DFT results

[r²SCAN] Ac2C3 (space group I-43d): E_form = -0.14 eV atom⁻¹
[r²SCAN] Mn4FeGa (space group C2/m): net magnetic moment μ = 0.00 μB per atom
[r²SCAN+U] NbV7F16 (space group Immm): D_calc = 4.07 g cm⁻³, E_hull (compound itself excluded from the hull) = 75 meV per atom
[r²SCAN] roquesite (CuInS2): mean atomic volume = 21.2 Å³ per atom; vs measured: volume 21.04 Å³/atom (diffraction)
[r²SCAN+U] Ba2MgCrO6 (space group Fm-3m): net magnetic moment μ = 0.00 μB per atom
[r²SCAN] LiCu4Cd6Ga5S16 (space group P2): calculated band gap E_g = 0.72 eV
[r²SCAN] NaGaTe2 (space group I4/mcm), elements: metals: lowest formation energy of an A_B + B_A antisite defect pair = 2.20 eV
[r²SCAN] Ni3Ta7O20 (space group Cmmm) (remark: the magnetic order is undecided): net magnetic moment μ = 0.17 μB per atom